Simulation summary

With HSE06@PBE, we obtain for a sheet of BiSbSeTe2 in R3m (1 layer) a computed VBM–CBM gap of 1.42 eV.
Calculations on a TiAg2BaSe4(010) slab in I222 (slab thickness = 7.5 Å) with PBEsol yield a computed VBM–CBM gap of 1.28 eV.
Calculations on a wurtzite ZnS(10-10) slab in P6_3mc (slab thickness = 9.8 Å) with GLLB-SC yield a computed VBM–CBM gap of 4.01 eV. Experiment gives bulk ZnS (2H, P63mc) a band gap of 3.91 eV (2 K, gap at Gamma).
With HSE06, we obtain for a (110)-oriented film of ZnSe (approximately 8 Å thick) a computed VBM–CBM gap of 3.02 eV.
With WC, we obtain for a tetragonal rutile VO2(001) slab (slab thickness = 4.1 Å) a computed VBM–CBM gap of 0.00 eV. Measurements on bulk VO2 (P21/c) find a band gap of 0.6 eV (298 K).
Calculations on Sn2CoMnLa2 in P-4m2 with r²SCAN yield a computed VBM–CBM gap of 0.00 eV.
With PBE0, we obtain for Sc2YN3 in C2/m a computed VBM–CBM gap of 1.60 eV.
Calculations on an Al2GaAs3(100) slab in Imm2 (slab thickness = 4.1 Å) with HSE06@PBE yield a computed VBM–CBM gap of 2.58 eV.
With PBEsol, we obtain for an Al2RhRu(110) slab in P4/mmm (slab thickness = 10.5 Å) a computed VBM–CBM gap of 0.00 eV.
Calculations on the (100) surface of LiTiO2 in I41/amd (8.1 Å film) with PBEsol yield a computed VBM–CBM gap of 0.00 eV.
Calculations on AuTeI in P2_1/c with PBE yield a computed VBM–CBM gap of 0.93 eV. As measured, it has an optical gap of 0.9 eV (approximate value, spectral reflectance).
Calculations on a 2D sheet of CuTe2Cl in P2_1/c (1L) with LDA yield a computed VBM–CBM gap of 0.86 eV. Experiment gives bulk CuTe2Cl (P21/c) an optical gap of 1.2 eV (single crystal, 298 K, spectral reflectance).
Calculations on the (001) surface plane of iridarsenite (IrAs2) (slab thickness = 11.4 Å) with PBEsol yield a computed VBM–CBM gap of 0.00 eV. Experiment gives bulk IrAs2 (P21/c) an optical gap of 1.0 eV (300 K, direct, approximate).
Calculations on a sheet of Ga2TeSe in R3m (1 layer) with HSE06@PBE yield a computed VBM–CBM gap of 1.92 eV. In experiments on GaTe0.5Se0.5 (alloy, monoclinic, C2/m), the band gap is 1.8 eV (nanostructure, photoluminescence).
Calculations on an Al6As5P(10-10) slab in P31m (slab thickness = 6.0 Å) with HSE06 yield a computed VBM–CBM gap of 1.68 eV.
Calculations on a Zn2MgO3(010) slab in Imm2 (slab thickness = 4.9 Å) with HSE06 yield a computed VBM–CBM gap of 3.42 eV. In the lab, Zn2MgO3 (alloy, P63mc) shows a band gap of 3.99 eV (film, optical transmission).
Calculations on a 2D sheet of SnSSe in C2/m (1L) with PBE+D3(BJ) yield a computed VBM–CBM gap of 0.95 eV. As measured, SnSSe (alloy, P-3m1) has a band gap of 1.59 eV (nanostructure, diffuse reflectance).
With PBE, we obtain for a wurtzite CdO(10-10) slab (slab thickness = 12.4 Å) a computed VBM–CBM gap of 0.30 eV. In experiments on bulk CdO (Fm-3m), the optical gap is 2.5 eV.
With PBE, we obtain for ordered In0.5Ga0.5 in Pm-3m a computed VBM–CBM gap of 0.00 eV.
With r²SCAN+D3(BJ), we obtain for ordered Al0.75Ga0.25Sb in P3m1 a computed VBM–CBM gap of 0.72 eV.
Calculations on the (100) surface plane of rutile (TiO2) (slab thickness = 9.2 Å) with PBE+U yield a computed VBM–CBM gap of 3.00 eV. Measurements on bulk TiO2 (rutile, P42/mnm) find a band gap of 3.0 eV (bulk).
With PBE, we obtain for an ordered Sc0.5Al0.5N(11-20) slab in P3m1 (slab thickness = 10.0 Å) a computed VBM–CBM gap of 2.17 eV.
Calculations on a Ga2AlPAs2(100) slab in Imm2 (slab thickness = 8.0 Å) with HSE06@PBE yield a computed VBM–CBM gap of 1.84 eV.
With HSE06, we obtain for a (100) film of RbAuS (about 10 Å thick) a computed VBM–CBM gap of 2.91 eV.
Calculations on the (100) surface of Li2AgAlN2 in Pmn21 (6.4 Å film) with HSE06@PBE (remark: doubtful: the cells may differ in a second way, such as a distortion that only some of them made, so their differences needn't come from the stated change) yield a computed VBM–CBM gap of 2.20 eV.
Calculations on a Si2N2O(010) slab in Cmc2_1 (slab thickness = 11.0 Å) with PBEsol yield a computed VBM–CBM gap of 3.14 eV.
With PBE, we obtain for a Ta2C(11-20) slab in R-3m (slab thickness = 4.6 Å) a computed VBM–CBM gap of 0.00 eV. When bulk Ta2C (hexagonal) is measured, the band gap is 0 eV (metallic, no gap).
With PBE+D3(BJ), we obtain for a 2D sheet of ordered PtS0.5SeTe0.5 in P3m1 (3L) a computed VBM–CBM gap of 0.00 eV.
Calculations on a 2D sheet of BiSbTe3 in P2_1/m (1L) with HSE06@PBE yield a computed VBM–CBM gap of 1.27 eV.
With PBEsol, we obtain for a PdPtSi(100) slab in C2/m (slab thickness = 6.5 Å) a computed VBM–CBM gap of 0.00 eV.
Calculations on ZrSiC2 in R3m with PBE0@PBE yield a computed VBM–CBM gap of 2.44 eV.
Calculations on a sheet of WSSe in R3m (4 layers) with r²SCAN (remark: doubtful: so small a gap may close between the k-points) yield a computed VBM–CBM gap of 0.05 eV. Experimentally, WSSe (R3m) has an optical gap of 1.84 eV (film, 1 layer, photoluminescence band centre).